We ran optB88-vdW on CuGaSiO4 (Cc) (-1.5% biaxial strain in the (001) plane) and found that its calculated smallest direct gap is 1.038 eV.

When ordered In0.5Ga0.5AlO3 (R3) is calculated with PBE+D3(BJ), the hole mass (harmonic mean over directions) is 1.863 m_e.

When Co3PdMn2 (P3m1) (+6.75% shear strain between [0001] and [11-20]) is calculated with RPBE, the net moment is 0.92 μB per atom.

When tantala (Ta2O5) (Cmmm) (+2% biaxial strain in the (100) plane) is calculated with PBEsol, the volume is 14.2 Å³ per atom. Experimentally, unstrained Ta2O5 (Pmmm) has a volume of 12.73 Å³/atom (diffraction).